Calculated properties

Calculations on ordered Zr₀.₅Ti₀.₅As (space group P6̄m2) with r2SCAN+rVV10 yield a density of electronic states g(E) within roughly 0.2 eV on either side of the Fermi level of 0.393 states/eV per atom. With MACE-MPA-0 (machine-learned potential), we obtain for Mo₂AlNi (space group Cmmm) (remark: without LO-TO splitting) a highest optical phonon frequency at Γ of 289 1/cm. With DFT (r2SCAN), we obtain for V6WO12 (space group R-3) (remark: doubtful: two programs disagree under PBEsol) a largest on-site spin moment of 1.604 μB. With DFT (r2SCAN), we obtain for CaMgCu (space group I4mm) (remark: doubtful) a density of electronic states g(E) within roughly 0.2 eV on either side of the Fermi level of 0.521 states/eV per atom. With MACE-MPA-0 (machine-learned potential), we obtain for Ge6S5Se (space group P-3m1) an atomic volume of 21 Å^3/atom. Calculations on AgInGeTe₂S₂ (space group C2) with MS-B86bl (remark: doubtful) yield a directionally averaged hole effective mass (harmonic mean) of 0.374 mₑ. Calculations on Au₂ZnSnS₄ (space group I4̄2m) (lattice parameters set to Ag₂ZnSnS₄ values) with hybrid DFT (HSE06) yield a calculated lowest direct bandgap of 0.392 eV. Experiment gives MgSb2O6 (bystromite (tetragonal), P42/mnm) a formation enthalpy of -1743 kJ/mol (powder, 298.15 K, high-temperature oxide melt solution calorimetry). Calculations on MgSb2O6 (space group C2/m) with RPA@r2SCAN yield a ΔE_f of -1.8 eV/atom.